We ran GGA-PBE on NaZnHBr2 (space group Pmmm) (at 5 GPa) and found that its polycrystalline shear modulus in the Voigt-Reuss-Hill approximation is 17.40 GPa and its Hill-averaged Young's modulus is 47.23 GPa.

We ran r²SCAN on W₃Mo₅N₈ (space group #164) (under uniaxial strain of -2% in the [11̄00] direction) and found that its average transverse strain is 0.500 %.

We ran GGA-PBEsol on SnGeTe2 (space group R-3m) (+1% biaxial strain in the (11-20) plane) and found that its lattice constant c is 21.40 angstrom, its theoretical density is 6.449 g cm⁻³, its mean nearest-neighbour (NN) spacing is 3.019 angstrom, its d_min(Ge–first shell) is 2.980 angstrom, its distance from Ge to its farthest first-shell neighbor is 3.004 angstrom and its ε⊥ (normal to the (112̄0) plane) is -0.564 %.

We ran RPBE on CSi4 (space group R-3m) and found that its density of states within about 0.2 eV of the Fermi energy is 0.089 states/eV per atom.

When CuAu-I ordered InGaAs2 (space group P-4m2) is calculated with GGA-PBE, the atomic volume is 26.6 Å^3/atom.

We ran r²SCAN on LiMg (space group #123) and found that its calculated band-gap energy is 0.00 eV.

When Ag₃Sb (space group #59) is calculated with LDA, the density of states within about 0.2 eV of the Fermi energy is 0.237 states/eV per atom.

We ran GGA-PBE on β-brass (CuZn) (space group #221) and found that its K0 is 114 GPa. Experiment gives it a bulk modulus of 116.1 GPa (298 K, adiabatic, from single-crystal elastic constants, ultrasonic).

We ran LDA on germanium difluoride (space group #225) (remark: doubtful: it includes the strain energy of another functional's geometry) and found that its ΔE (vs. Pnma phase) is 117.0 meV per atom.

We ran GGA-PBEsol on a two-dimensional (2D) nanosheet of bismuth telluroiodide and found that its me* is 0.17 mₑ.

We ran GGA-PBEsol on BaSr₂O₃ (space group #164) (uniaxial strain ∥ [0001]: -3%, transverse dimensions constant) and found that its mean nearest-neighbour (NN) spacing is 2.583 angstrom, its d_min(Ba–first shell) is 2.672 angstrom and its distance from Ba to its farthest first-shell neighbor is 2.672 angstrom.

When orthorhombic dinickel germanide is calculated with CHGNet 0.3.0 (machine-learned potential), the atomic volume is 11.9 Å^3/atom.

When Sc₂InBN₄ (space group #65) is calculated with GGA-PBE, the minimum optical phonon frequency ω_min at the Γ point (imaginary modes negative) is -628.7 cm^-1.

We ran GGA-PBEsol on CdZnSSe (space group #156) and found that its hole effective mass (harmonic mean over directions) is 0.294 mₑ.

We ran GGA-PBEsol on IrRh₂Co₃ (space group #8) (+4.5% shear deformation between [010] and [001]) and found that its magnetic moment per atom is 0.92 μB per atom.

We ran GGA-PBE on CdHgZn₂S₄ (space group #156) (+2% biaxial strain parallel to (0001), zero out-of-plane strain) and found that its calculated band-gap energy is 0.67 eV.

We ran GGA-PBE on Cd2MgN2 (space group I4/mmm) and found that its density of states within about 0.2 eV of the Fermi energy is 0.260 states/eV per atom.

We ran LDA on SnSiGe₂ (space group #156) and found that its formation energy per atom is 0.09 eV per atom.

We ran PET-OMAD-S (machine-learned potential) on Zn₅S₃Se₂ (space group #160) (P = 2 GPa) and found that its atomic volume is 19.9 Å^3/atom.

We ran PET-OMat-S (machine-learned potential) on Pt₂Ni₂GeSi₃ (space group #6) and found that its formation energy per atom is -0.52 eV per atom.

When cubic potassium hexafluorosilicate (space group #225) is calculated with r²SCAN, the total (electronic + ionic) dielectric constant is 5.0.

When Cu2InGaO4 (space group P2/m) is calculated with GGA-PBEsol, the polycrystalline shear modulus in the Voigt-Reuss-Hill approximation is 47.19 GPa, the Hill-averaged Young's modulus is 128.0 GPa, the ν_VRH is 0.356, the longitudinal sound velocity vl (polycrystalline) is 5.765 km s⁻¹ and the polycrystalline shear wave velocity is 2.726 km s⁻¹.

We ran GGA-PBEsol on Hf₅Ga₃ (space group #193) and found that its density of states within about 0.4 eV of the Fermi energy is 0.710 states/eV per atom.

When Pb2ZrSnO6 (space group P4mm) (P4mm order with 33% unlike pairs) is calculated with r²SCAN, the atomic volume is 14.2 Å^3/atom.

We ran PBE0@PBE on MgZnSeTe (space group #160) and found that its calculated lowest direct band-gap energy E_dir is 3.170 eV.

We ran GGA-PBE on tantalum arsenide (space group #225) and found that its K0 is 156 GPa.

When ScNbS₂Se₂ (space group #156) is calculated with GGA-PBE (remark: doubtful: it includes the strain energy of another functional's geometry), the formation energy per atom is -1.00 eV per atom.

When BiSbSe₂Te (space group #160) (+1.5% biaxial strain parallel to (0001)) is calculated with r2SCAN+D3(BJ), the energy relative to the unstrained structure is 3.296 meV per atom and the average of the two in-plane principal stresses (tension taken as positive) is 1.189 GPa.

We ran GGA-PBEsol on B2 MgAg (space group #221) and found that its formation energy per atom is -0.25 eV per atom. Experimentally, it has a formation enthalpy of -37.6 kJ/mol (B2).

We ran GGA-PBE on LaRu₃Si₂ (space group #191) (-1.6% biaxial strain parallel to (0001)) and found that its atomic volume is 16.7 Å^3/atom. As measured, unstrained LaRu3Si2 (P63/m) has a volume of 16.55 Å³/atom (diffraction).

When PbZnS₂ (space group #187) is calculated with GGA-PBEsol, the hole effective mass (harmonic mean over directions) is 1.311 mₑ.

We ran r2SCAN+D3(BJ) on MoReS4 (space group R3m) (at 3 GPa) and found that its density of states within about 0.2 eV of the Fermi energy is 0.649 states/eV per atom.